Compound	Space group	Theory	Mean atomic volume [Å³ per atom]	measured
tetragonal C2H10Cl2N2Pt	P4/mnc, no. 128	r2SCAN+rVV10	9.8	volume 10.24 Å³/atom (293 K, diffraction)